Crystal, Symmetry, Case, Theory, Remark, Result, experimental value
InSn, "P4/mmm, tetragonal", -, HSE12s, -, density of states within about 0.2 eV of the Fermi level 0.444 states/eV per atom, -
MnAu₂Ga, "Fm3̄m, cubic", [110] axis strained uniaxially by +1.2%, HSE, -, lowest optical phonon at the zone centre (negative if imaginary) 69.32 cm⁻¹, -
SnSi3, P-4m2, at 2 GPa, GFN1-xTB (tight binding), -, volume 23.5 Å³ per atom, -
CaTl₂O₂, "R3̄m, rhombohedral", -, PET-OMAD-S+D3(BJ) (machine-learned potential), -, elastic constant C44 19.55 GPa; Poisson's ratio (Hill average) 0.294, -
AuBiOTe, "Cmme, orthorhombic", at a pressure of 4.5 GPa, PET-MAD-S 1.6 (machine-learned potential), without LO-TO splitting, highest zone-center phonon frequency 391 cm⁻¹, -
BaAuZn₂Sn, "I4mm, tetragonal", -, HSE, -, density of states within about 0.2 eV of the Fermi level 0.326 states/eV per atom; shear modulus (Hill average) 26.46 GPa; Young's modulus (Hill average) 68.38 GPa; elastic constant C11 102.9 GPa; elastic constant C12 15.13 GPa; elastic constant C13 44.21 GPa, -
Cu₄Co₄Pt₂MnNi, "I4/mmm, tetragonal", -, r²SCAN, -, density of states within about 0.4 eV of the Fermi level 0.594 states/eV per atom; spin polarisation near the Fermi level -51.64 %; highest zone-centre vibration of the computed cell 260.9 cm⁻¹; largest spin moment on one atom 3.910 μB; energy of mixing from Cu2Co2PtNi and Cu2Co2PtMn in the P4/mmm structure -42.50 meV/atom, -
In₂SiGeO₇, "P2₁, monoclinic", -, MACE-MPA-0+D3(BJ) (machine-learned potential), -, elastic Debye temperature 453.4 K, -
hexagonal BN, -, "+1% strain along [112̄0], no Poisson relaxation", rev-vdW-DF2, without LO-TO splitting, highest zone-center phonon frequency 1319 cm⁻¹, "unstrained BN (hexagonal layered (h-BN), P63/mmc): highest zone-centre phonon = 1365 cm⁻¹ (powder, Raman spectroscopy)"
MgPb₂SnTe₃S, "Pm, monoclinic", -, r²SCAN, -, mean electron effective mass 0.16 electron masses, -
PbHg3ZnS5, R3m, -, GGA-PBEsol, -, formation energy -0.31 eV per atom, -
YScHf, I4mm, -, HSE, -, density of states within about 0.2 eV of the Fermi level 1.116 states/eV per atom; mean Fermi velocity 2.698 10⁵ m/s, -
Zn₂SnO₄, "I4̄2m, tetragonal", -, r²SCAN, -, volume 14.2 Å³ per atom, -
Sc2AgP2O, C2/m, -, MACE-MPA-0 (machine-learned potential), -, bulk modulus 86 GPa, -
TaNbMo, "I4/mmm, tetragonal", -, optB88-vdW, -, density of states within about 0.4 eV of the Fermi level 0.952 states/eV per atom, -
VS₂, "P4₂/mnm, tetragonal", -, r2SCAN+D3(BJ), -, theoretical band gap 0.00 eV, -
Na₃LuBr₆, "R3, rhombohedral", with the lattice vectors of Na₃LuCl₆, r2SCAN+SOC, -, theoretical smallest direct gap 5.159 eV, -
In₂GaAl₃P₆, "P4̄m2, tetragonal", -, GGA-PBEsol, without LO-TO splitting, highest zone-center phonon frequency 446 cm⁻¹, -
TlPF6, R-3m, +1.6% biaxial strain in the (0001) plane, GGA-PBEsol, doubtful: two programs disagree under PBEsol, volume 15.4 Å³ per atom, unstrained TlPF6 (Pa-3): volume = 15.64 Å³/atom (diffraction)
TaRuAl, I4mm, -, r²SCAN, -, resistivity at 300 K 28.6 μΩ cm, -
RuSF, "P3m1, trigonal", -, r²SCAN, doubtful: it includes the strain energy of another functional's geometry, formation energy -0.99 eV per atom, -
BaMnWO₆, "P312, trigonal", [112̄0] axis strained uniaxially by +2%, HSEsol, -, net magnetic moment 0.33 μB per atom, -
H₄NBr phase III, -, "+1.5% strain along [100], no Poisson relaxation", r2SCAN+D3(BJ), -, "energy relative to the unstrained cell 0.235 meV/atom; uniaxial stress, positive in tension 0.449 GPa", -
Rb4ZnP2, R-3m, -, HISS, -, theoretical smallest direct gap 1.769 eV; hole mass (harmonic mean over directions) 1.939 m_e, -
TaAgPtZn, "I4̄m2, tetragonal", -, optB86b-vdW, -, density of states within about 0.2 eV of the Fermi level 0.319 states/eV per atom; mean Fermi velocity 2.867 10⁵ m/s, -
VPdGeSi, Pmn21, on the lattice of HfPdGeSi, PET-OMat-S (machine-learned potential), without LO-TO splitting, highest zone-center phonon frequency 286 cm⁻¹, -
Heusler MnCo₂Si, "Fm3̄m, cubic", (001) plane strained biaxially by +1%, PET-OMat-S (machine-learned potential), -, lowest optical phonon at the zone centre (negative if imaginary) 233.8 cm⁻¹, -
B2 CoZr, "Pm3̄m, cubic", -, LDA, not the ground state; without LO-TO splitting, highest zone-center phonon frequency 185 cm⁻¹, -
MgTi2O5, Cmcm, -, GGA-PBEsol, -, volume 13.1 Å³ per atom, volume = 11.37 Å³/atom (diffraction)
ZnHfN2, I-42d, +1.6% biaxial strain in the (001) plane, r2SCAN+D3(BJ), -, "energy relative to the unstrained cell 3.103 meV/atom; mean in-plane stress, positive in tension 2.290 GPa", -
FeZnSn₂O₆, "R3, rhombohedral", -, SevenNet-l3i5 (machine-learned potential), -, bulk modulus 129 GPa, -
MgGa₂Ge, "P4/mmm, tetragonal", -, PET-OMAD-S (machine-learned potential), -, bulk modulus 59 GPa, -